Simulation summary

| formula | space group | case | theory | remark | result | measured |
|---|---|---|---|---|---|---|
| rhombohedral Cd2Zn3Se3Te2 | No. 160 | - | MGGAC | - | calculated minimum direct band gap 1.211 eV | - |
| cubic Ge5SiN8 | No. 216 | - | rSCAN | doubtful | hole effective mass (harmonic mean over directions) 0.702 m0 | - |
| rhombohedral BaCdS2 | No. 166 | - | HSE06 hybrid DFT | - | volumetric mass density 3.342 g/cm3; mean nearest-neighbour distance 2.531 angstrom; lattice parameter a 4.862 angstrom; mean distance d_avg of the 2 nearest atoms from the Cd site 2.314 angstrom | - |
| monoclinic WO3 | No. 14 | [100] axis strained by -3%, remaining dimensions unchanged | GGA-PBEsol | - | calculated minimum direct band gap 1.740 eV | unstrained WO3 (P21/c): smallest direct gap 3.5 eV (direct optical gap, photoelectrochemical) |
| trigonal TaNbMo2C2 | No. 156 | - | HSEsol | - | calculated energy band gap 0.00 eV | - |
| Ca2IrH5 | I4mm | - | r²SCAN+rVV10 | - | conduction-band effective mass 0.59 m0 | - |
| α-Bi2Te3 | - | - | GFN1-xTB (tight binding) | without LO-TO splitting | highest Γ-point phonon frequency 176 cm-1 | highest zone-centre phonon 134 cm⁻¹ (tetradymite, Raman spectroscopy) |
| rhombohedral Mg3Sc2 | No. 166 | - | GGA-PBEsol | - | lowest zone-center optical phonon frequency (negative if imaginary) 62.12 cm-1 | - |
| hexagonal YRh3Al2 | No. 191 | - | PET-OMat-S (machine-learned potential) | without LO-TO splitting | highest Γ-point phonon frequency 404 cm-1 | - |
| tetragonal Sn4PbTe5 | No. 79 | - | GGA-PBEsol | - | cell volume per atom 31.5 Å³/atom | - |
| orthorhombic W4C3 | No. 65 | - | HSE06 hybrid DFT | doubtful: it includes the strain energy of another functional's geometry | formation energy per atom 0.09 eV per atom | - |
| cubic Mn3Ir | No. 223 | - | SevenNet-0 (machine-learned potential) | not the ground state | cell volume per atom 13.3 Å³/atom | - |
| cubic Ba2TiSnS6 | No. 225 | - | MACE-MPA-0 (machine-learned potential) | without LO-TO splitting | highest Γ-point phonon frequency 388 cm-1 | - |
| hexagonal Hf4InGeN2 | No. 187 | - | HSE06 hybrid DFT | - | cell volume per atom 16.0 Å³/atom | - |
| α-cristobalite SiO2 | No. 92 | +1% biaxial strain parallel to (110) | GGA-PBEsol | - | calculated minimum direct band gap 5.552 eV | unstrained SiO2 (P42/mnm): optical gap 8.75 eV (single crystal, 290 K, optical absorption threshold) |
| orthorhombic Ca2CdAsSb | No. 36 | - | SevenNet-0 (machine-learned potential) | - | cell volume per atom 28.1 Å³/atom | - |